[rVV10] Heusler AlNi₂Zr: net spin moment = 0.00 μB/atom
[HSE06 with spin-orbit coupling] I₆Pb₅S₂ (C2/m, no. 12), structure from r2SCAN with the rVV10 vdW correction: computed smallest valence-to-conduction band separation at the same k-point = 1.98 eV [experiment: band gap = 1.73 eV (diffuse reflectance)]
[HSE06 with spin-orbit coupling] cesium antimony bromide (P3̄m1, no. 164), structure from r2SCAN with the rVV10 vdW correction: computed smallest valence-to-conduction band separation at the same k-point = 2.27 eV [experiment: optical gap = 2.66 eV (powder, exciton absorption peak)]
[BLYP] inverse spinel magnesium ferrite (Imma, no. 74): compression modulus = 148 GPa [experiment: MgFe2O4 (alloy, Fd-3m): bulk modulus = 176.3 GPa (ultrasonics at 300 MPa)]